Computed values

crystal; space group; system; method; remark; computed lowest direct band-gap energy E_dir [eV]; expt.
Ag2CO3 (silver(I) carbonate); P21/m, no. 11; -; DFT (r2SCAN); -; 1.498; -
InAlP2(11-20) surface; R3m, no. 160; t_film = 4.0 Å; hybrid DFT (HSE06); -; 2.941; In0.5Al0.5P (zincblende random alloy, F-43m): smallest direct gap = 2.6 eV (film, low-temperature optical absorption)
hexagonal diamond Si; P63/mmc; (0001) surface, 9.5 Å film, hydrogen-capped; HSE06@PBE; -; 2.172; bulk Si (Fd-3m): smallest direct gap = 3.37 eV (298 K)
rutile zinc difluoride; -; -; PBE0@PBE; -; 6.986; band gap = 7.0 eV
HfZrS4; C2/m, no. 12; -; r2SCAN+D3(BJ); -; 1.235; -
ZnO (zinc(II) oxide); -; (10-10)-oriented surface, t_film = 5.6 Å; HSE06@PBE; -; 2.998; bulk ZnO (P63mc): band gap = 3.4 eV
MgZn4SSe4(11-20) surface; R3m, no. 160; t_film = 4.0 Å; hybrid DFT (HSE06); -; 3.525; -
Sb2S3 (antimony(III) sulfide); R-3m, no. 166; -; PBE+D3; -; 0.236; Sb2S3 (Pnma): smallest direct gap = 1.72 eV (single crystal, direct, optical absorption)
rutile stannic oxide(001) surface; -; t_film = 6.4 Å; DFT-PBEsol; -; 0.894; bulk SnO2 (P42/mnm): band gap = 3.6 eV (300 K, optical)
B3 magnesium selenide(110) surface; -; t_film = 8.4 Å; HSE06@PBE; -; 3.741; bulk MgSe (zinc blende, F-43m): band gap = 4.05 eV (300 K)
Ga2Al3Sb5(11-20) surface; Cm, no. 8; t_film = 4.3 Å; DFT (r2SCAN); -; 1.709; -
B3N2P(100) surface; Imm2, no. 44; t_film = 8.3 Å; DFT-PBE; -; 1.869; -
ZrO2; -; (100) film, about 9 Å thick, with Ti for the outermost Zr; DFT-PBE; -; 1.673; -
BN (boron nitride); F-43m, no. 216; (110)-oriented surface, t_film = 5.1 Å; GLLB-SC; -; 5.957; BN (hexagonal (layered), P63/mmc): smallest direct gap = 6.42 eV (film, 300 K, photocurrent excitation spectroscopy)
hexagonal cadmium telluride(11-20) surface; -; t_film = 6.9 Å; optB88-vdW; -; 1.757; CdTe (P63mc): band gap = 1.47 eV (film, UV-Vis absorption)
Bi2Se3 (bismuth triselenide); Pnma, no. 62; (100)-oriented surface, t_film = 17.5 Å; DFT (r2SCAN); -; 1.351; bulk Bi2Se3 (rhombohedral, R-3m): band gap = 0.3 eV (single crystal)
Ge2Si; Pmn21; (100) surface, 7.8 Å film, hydrogen-capped; DFT (LDA); -; 1.111; -
Tl2ClBr; R-3m, no. 166; -; hybrid DFT (HSE06); -; 2.748; -
cubic diamond (carbon); -; -; LDA (VWN); -; 5.570; smallest direct gap = 7.12 eV (diamond, natural diamond, onset of direct absorption, optical absorption)
LiBiSeTe(100) surface; Pmn21, no. 31; t_film = 8.9 Å; HSE06@PBE; -; 1.357; -
Ga2SeS; P-3m1; sheet, 1 layer; HSE06@PBE; -; 3.233; -
Bi3SbSeTe5; Cm, no. 8; atomically thin sheet, 1 monolayer; r2SCAN+D3(BJ); -; 1.320; -
CdZnSe2; Cm, no. 8; -; PBE0@PBE; -; 2.479; CdZnSe2 (alloy, F-43m): band gap = 2.1 eV (experimental value quoted from Adachi's 2009 compilation)
HfSe2; P63/mmc; sheet, 1 layer; PBE+D3(BJ); -; 1.215; bulk HfSe2 (1T, P-3m1): smallest direct gap = 2.02 eV (reflectivity)
Ga2AlP3(11-20) surface; P3m1, no. 156; t_film = 5.7 Å; PBE+D3; -; 0.722; -
HfTiS2Se2; Pm, no. 6; atomically thin sheet, number of layers: 3; r2SCAN+rVV10; doubtful: the gap is so narrow that the bands may be crossed or inverted; 0.119; -
tetragonal bismuthyl chloride; P4/nmm, no. 129; atomically thin sheet, number of layers: 2; DFT (LDA); -; 3.036; bulk BiOCl (P4/nmm): smallest direct gap = 3.5 eV (298 K, optical absorption)
ZrSSe; P-3m1, no. 164; -; PBE0@PBE; -; 2.959; -
Bi3SbTe6; Cm, no. 8; atomically thin sheet, 1 monolayer; PBE+D3(BJ); -; 1.190; -
WSeS; C2/m; sheet, 3 layers; PBE0@PBE; -; 2.560; WSeS (alloy, P63/mmc): optical gap = 1.77 eV (1 layer, micro-photoluminescence peak)
As2Si3O9; P63/m, no. 176; atomically thin sheet, number of layers: 2; DFT (LDA); -; 5.076; -
AgTlTe(010) surface; Pnma, no. 62; t_film = 4.8 Å; HSE06@PBE; -; 1.136; -